crystal & symmetry & case & measured & theory & volume per atom [Å³ per atom] \\
\hline
TaVNi6 & Pmm2 & +2.4% biaxial strain in the (010) plane & - & PET-OMat-S (machine-learned potential) & 12.1 \\
intermetallic CoAg4Cu3 & P3m1 & +0.75% biaxial strain in the (10-10) plane & - & EAM (force field) & 14.8 \\
vanadium tungsten selenide VW3Se8 & Pmm2 & - & - & r2SCAN+D3(BJ) & 20.3 \\
Ca3Ga3Sn2VO14 & P321 & - & - & PET-OMAD-S+D3(BJ) (machine-learned potential) & 12.5 \\
UCo2 & Fd-3m & - & volume = 14.16 Å³/atom (diffraction) & optB86b-vdW & 13.5 \\
Nb5V2 & I4/mmm & -1.2% biaxial strain in the (001) plane & - & PBEsol & 16.0 \\
AsF3 & Ama2 & - & - & r2SCAN+D3(BJ) & 15.8 \\
barium strontium telluride Ba4SrTe5 & R-3m & - & - & PBEsol & 40.7 \\
lead tin cadmium selenide PbSnCdSe3 & P2_1/m & - & - & r²SCAN & 30.6 \\
calcite-type FeBO3 & R-3c & - & volume = 8.95 Å³/atom (diffraction) & SevenNet-0 (machine-learned potential) & 9.3 \\
A15 V3Pt & - & at 3 GPa & V3Pt (Pm-3n) at ambient pressure: volume = 13.89 Å³/atom (diffraction) & r²SCAN & 13.6 \\
Ga2SiSe & Aem2 & - & - & PBEsol & 23.4 \\
ScSeF & C2/m & - & - & SCAN+rVV10 & 17.8 \\
Hf2TiS4Se2 & Cm & - & - & MACE-MPA-0+D3(BJ) (machine-learned potential) & 21.4 \\
intermetallic Au5Al & P4/mmm & - & - & LDA & 16.4 \\
intermetallic YbNiIn2 & Cmcm & -2% uniaxial strain along [010] & unstrained YbNiIn2 (Cmcm): volume = 21.08 Å³/atom (diffraction) & PBEsol & 20.0 \\